Simulation summary

PBEsol gives monoclinic InCr5S8 [C2/m, #12] a cell volume per atom of 18 Å^3/atom.
N12 gives Zr3AlC [Pm-3m] (+1% biaxial strain in the (001) plane) a cell volume per atom of 18 Å^3/atom.
HSE06 gives tetragonal Rh2CoBi [I4/mmm, #139] (remark: doubtful: it relaxed to a cell whose proportions differ from the given one's by over 8%) a cell volume per atom of 16 Å^3/atom.
rVV10 gives triclinic C6H8Al2O4 [P-1, #2] a cell volume per atom of 10 Å^3/atom.
HSEsol gives Sr3TiGeO7 [I4mm] a cell volume per atom of 12 Å^3/atom.
HSE06 predicts that hexagonal Pd5Pt [P-62m, #189] has a cell volume per atom of 15 Å^3/atom.
Measurements on LaAg3Al2 (P6/mmm) find a volume of 20.21 Å³/atom (diffraction). PET-MAD-S 1.6 (machine-learned potential) gives hexagonal LaAg3Al2 [P6/mmm, #191] a cell volume per atom of 20 Å^3/atom.
r2SCAN predicts that orthorhombic Y3GaSe2 [Immm, #71] (at 6 GPa) has a cell volume per atom of 23 Å^3/atom.
PBEsol+D3(BJ) predicts that CsInSnF6 [P312] (remark: doubtful: it relaxed to a cell whose proportions differ from the given one's by over 8%) has a cell volume per atom of 20 Å^3/atom.
SevenNet-l3i5 (machine-learned potential) predicts that hexagonal TlCuO2 [P6_3/mmc, #194] (-1.5% biaxial strain in the (0001) plane) has a cell volume per atom of 16 Å^3/atom.
HSEsol+SOC gives hexagonal ordered FrZn0.5Cd0.5As [P-6m2, #187] (+1.5% biaxial strain in the (0001) plane) a cell volume per atom of 34 Å^3/atom.
MACE-MPA-0 (machine-learned potential) gives Zn4Sn2SeTe5 [P3m1] a cell volume per atom of 26 Å^3/atom.
PBEsol gives orthorhombic Pt10CdIn [Cmmm, #65] (+0.8% biaxial strain in the (001) plane) a cell volume per atom of 16 Å^3/atom.
PBEsol predicts that trigonal germanium carbide [P3m1, #156] (at 10 GPa) has a cell volume per atom of 11 Å^3/atom.
MS-B86bl gives monoclinic Sn7S2Se2Te3 [C2/m, #12] a cell volume per atom of 29 Å^3/atom.
vdW-DF-C09 predicts that Ge2Te5 [C2/m] has a cell volume per atom of 31 Å^3/atom.
Measurements on CO2 (Pa-3) at ambient pressure find a volume of 14.82 Å³/atom (150 K, diffraction). BEEF-vdW predicts that carbon dioxide phase III (at 6 GPa) has a cell volume per atom of 12 Å^3/atom.
r2SCAN gives orthorhombic Cs2SeS2 [Cmc2_1, #36] (-3% uniaxial strain along [001]) a cell volume per atom of 35 Å^3/atom.
AM05+U predicts that monoclinic ordered CuBS1.5Se0.5 [Pc, #7] has a cell volume per atom of 14 Å^3/atom.
r2SCAN predicts that tetragonal Cr5W2 [I4/mmm, #139] has a cell volume per atom of 13 Å^3/atom.
r2SCAN predicts that orthorhombic ordered Ti2MnRh2AuAl1.5Ga0.5 [Fmm2, #42] (+1.5% uniaxial strain along [010]) has a cell volume per atom of 14 Å^3/atom.
LDA predicts that trigonal ordered AgIn0.5Ga0.5Se2 [P-3m1, #164] has a cell volume per atom of 25 Å^3/atom.
CHGNet 0.3.0 (machine-learned potential) gives orthorhombic La2Pd2Ag [Cmmm, #65] a cell volume per atom of 25 Å^3/atom.
MACE-MPA-0 (machine-learned potential) predicts that Nb2Fe3Co [P63/mmc] has a cell volume per atom of 13 Å^3/atom.
In experiments on MgGeO3 (C2/c), the volume is 10.88 Å³/atom (293 K, diffraction). HSE06 gives rhombohedral magnesium metagermanate [R3, #146] (R3 order with 62% unlike pairs) a cell volume per atom of 10 Å^3/atom.
PBEsol predicts that tetragonal Nb3MoRu2 [P4/mmm, #123] (+0.75% uniaxial strain along [001]) has a cell volume per atom of 16 Å^3/atom.
r2SCAN predicts that cubic Ba2MnNbO6 [Fm-3m, #225] (spins ferromagnetic) has a cell volume per atom of 13 Å^3/atom.
In experiments on Ga2Se3 (Cc), the volume is 24.56 Å³/atom (diffraction). PET-OMat-S (machine-learned potential) gives hexagonal gallium(III) selenide [P6_1, #169] a cell volume per atom of 26 Å^3/atom.
r2SCAN+D3(BJ) gives trigonal WSn2S4Se2 [P3m1, #156] a cell volume per atom of 23 Å^3/atom.
r2SCAN+D3(BJ) gives monoclinic CuNbS3 [P2_1/m, #11] a cell volume per atom of 16 Å^3/atom.
r2SCAN gives PbCd4Se5 [R3m] a cell volume per atom of 31 Å^3/atom.
Experiment gives TiCr2 (P63/mmc) at ambient pressure a volume of 14.05 Å³/atom (diffraction). PBEsol predicts that α-TiCr2 (at 4 GPa) has a cell volume per atom of 13 Å^3/atom.